formula & symmetry & case & method & remark & result & experiment \\
\hline
MgZrSn & P4/nmm & (001) surface, 7.8 Å film & r2SCAN+rVV10 & - & surface energy 1.4 J/m2 & - \\
Mn$_{4}$CoAl$_{5}$ & P4/mmm & - & r2SCAN & - & density of states within about 0.2 eV of the Fermi level 0.450 states/eV per atom; spin polarisation near the Fermi level -35.22 %; largest spin moment on one atom 2.869 μB & - \\
chalcopyrite copper gallium telluride & - & - & r2SCAN & - & lattice constant a 6.032 Å; lattice constant c 12.02 Å & a = 6.013, c = 11.93 Å (chalcopyrite, 298 K) \\
Ti$_{5}$Ru & P6$_{3}$/mmc & - & HSE06 & - & density of states within about 0.4 eV of the Fermi level 1.009 states/eV per atom & - \\
Sr3TaNbO8 & R3m & - & DD-RSH-CAM & - & median energy of the optical transitions 11.77 eV & - \\
AlB$_{2}$N$_{2}$P(1 0 0) surface & I-4m2 & 7.4-Å-thick slab & r2SCAN & - & ionization energy 4.4 eV & - \\
WCuAl(0001) surface & P3$_{1}$12 & 10.6-Å-thick slab & r2SCAN & - & surface energy 1.8 J/m2 & - \\
Y$_{4}$CS$_{3}$ & I4/mmm & point defect Cl$_{\mathrm{S}}$ (site 1 of 2), 1 of 12 replaced & PBEsol & - & substitution energy 1.1 eV & - \\
InGaAlP$_{3}$(1 1 0) surface & Cmc2$_{1}$ & 7.7-Å-thick slab & SevenNet-l3i5 (machine-learned potential) & - & surface energy 0.7 J/m2 & - \\
Hf$_{6}$PtP$_{2}$(10-10) surface & P-62m & 19.0-Å-thick slab & r2SCAN & - & work function 3.9 eV & - \\
MgZn$_{2}$O$_{3}$ & C222$_{1}$ & - & LDA & - & computed smallest direct gap 1.494 eV & MgZn2O3 (alloy, P63mc): band gap = 3.99 eV (film, optical transmission) \\
Co$_{2}$NiSi$_{3}$ & - & (11-20)-oriented film, thickness ≈ 8 Å, indexed as {110} in the underlying cubic cell & HSE06 & - & computed band gap 0.0 eV & - \\
stannite Cu2HgGeS4 & I-42m & Pb substituting for Hg, 1 in 4 & r2SCAN & - & lattice constant a 5.603 Å; lattice constant c 10.34 Å; mean distance from the doped site to its 4 nearest neighbours 2.773 Å; change in volume per atom 2.004 % & - \\
BaZn$_{2}$Bi$_{2}$ & I4/mmm & - & PET-OMat-S (machine-learned potential) & - & volume 29 Å³/atom & - \\
AgTl$_{2}$CrCl$_{6}$ & C2/m & point defect Mg$_{\mathrm{Tl}}$, 1 of 8 replaced & HSE06 & doubtful & computed widest gap near the Fermi level 1.787 eV & - \\
FeN2 & Pnnm & - & r2SCAN+SOC & - & net magnetic moment 0.0 μB/atom & - \\